{"compound": "chalcopyrite LGSe", "method": "mBEEF", "electron band mass [mₑ]": 0.33}
{"compound": "CaPtTe", "space_group": "I4_1md, #109", "method": "DFT-r2SCAN", "formation energy [eV/atom]": -1.10}
{"compound": "V6CN2", "space_group": "P-31m, #162", "method": "SevenNet-0 (machine-learned potential)", "lowest optical-branch frequency at the BZ center (negative for an imaginary mode) [cm-1]": 133.1}
{"compound": "Ag2CdGeS3Se", "space_group": "Cm", "method": "DFT-HSE06", "cell volume per atom [A^3/atom]": 24.0}
{"compound": "Li4CuNBrCl", "space_group": "Imm2, #44", "system": "-0.5% biaxial strain in the (010) plane", "method": "PET-OMat-S+D3(BJ) (machine-learned potential)", "cell volume per atom [A^3/atom]": 15.4}
{"compound": "CrSn4", "space_group": "Im-3m, #229", "method": "DFT-PBEsol", "remark": "without LO-TO splitting", "maximum zone-center phonon frequency (no LO-TO splitting) [cm-1]": 251}
{"compound": "HgGeF6", "space_group": "R-3, #148", "method": "DFT-r2SCAN", "calculated Eg [eV]": 3.44}
{"compound": "TaMo4", "space_group": "I4/m, #87", "system": "+2.4% biaxial strain in the (001) plane", "method": "r2SCAN+SOC", "calculated Eg [eV]": 0.00}
{"compound": "HfZrTiTe5S", "space_group": "P1, #1", "method": "r2SCAN+D3(BJ)", "mean interatomic distance between tellurium and its 3 nearest neighbouring atoms [Å]": 2.855}
{"compound": "TiPt4Al3", "space_group": "I4/mmm, #139", "method": "MACE-MPA-0 (machine-learned potential)", "remark": "without LO-TO splitting", "maximum zone-center phonon frequency (no LO-TO splitting) [cm-1]": 332}
{"compound": "Nb3Ga2", "space_group": "P4/mbm, #127", "method": "DFT-PBEsol", "remark": "without LO-TO splitting", "maximum zone-center phonon frequency (no LO-TO splitting) [cm-1]": 321}
{"compound": "FrNiH", "space_group": "Cmcm, #63", "method": "DFT-PBEsol", "remark": "without LO-TO splitting", "maximum zone-center phonon frequency (no LO-TO splitting) [cm-1]": 1499}
{"compound": "TiGeO4", "space_group": "I-4m2, #119", "method": "M06", "calculated Eg [eV]": 4.52}
{"compound": "CuTiF6", "space_group": "Fm-3m", "method": "DFT-r2SCAN", "magnetic moment per atom [μB per atom]": 0.12}
{"compound": "NaAgSe", "space_group": "Cmme, #67", "method": "DFT-r2SCAN", "remark": "doubtful: it relaxed to a cell whose proportions differ from the given one's by over 8%", "direction-averaged hole mass mh (harmonic mean) [mₑ]": 1.105}
{"compound": "Ba2GeTe5", "space_group": "Cm, #8", "method": "DFT-r2SCAN", "formation energy [eV/atom]": -1.03}
{"compound": "InAl2NP2", "space_group": "Imm2, #44", "system": "-1.5% biaxial strain in the (001) plane", "method": "DFT-HSE06", "calculated Eg [eV]": 1.72}
{"compound": "WSnO4", "space_group": "Pnna", "system": "+1.5% biaxial strain in the (001) plane", "method": "PET-OMat-S (machine-learned potential)", "remark": "without LO-TO splitting", "maximum zone-center phonon frequency (no LO-TO splitting) [cm-1]": 891, "observed": "unstrained WSnO4 (Pnna): highest zone-centre phonon 778 cm⁻¹ (powder, micro-Raman spectroscopy)"}
{"compound": "AlB2-type chromium diboride", "method": "MACE-MPA-0 (machine-learned potential)", "cell volume per atom [A^3/atom]": 7.5, "observed": "volume 7.82 Å³/atom (diffraction)"}
{"compound": "Ti5Cu3", "space_group": "P-4m2", "method": "PET-OMat-S (machine-learned potential)", "cell volume per atom [A^3/atom]": 14.9}
{"compound": "vanadium diphosphide", "space_group": "C2/m, #12", "system": "+1.6% uniaxial strain along [001]", "method": "DFT-HSE06", "calculated Eg [eV]": 0.00}
{"compound": "Y3TaO7", "space_group": "Cmcm, #63", "method": "DFT-PBEsol", "lowest optical-branch frequency at the BZ center (negative for an imaginary mode) [cm-1]": -71.48, "average high-frequency dielectric constant": 4.657, "long-wavelength index of refraction (isotropic average)": 2.158}
{"compound": "ordered In0.5Ga0.5P", "space_group": "Pmn2_1, #31", "method": "DFT-HSE06", "calculated Eg [eV]": 1.75, "observed": "In0.5Ga0.5P (phase not stated): band gap 1.8 eV"}
{"compound": "Hf3Ni2Cu", "space_group": "P4/mmm, #123", "method": "DFT-PBEsol", "cell volume per atom [A^3/atom]": 15.8}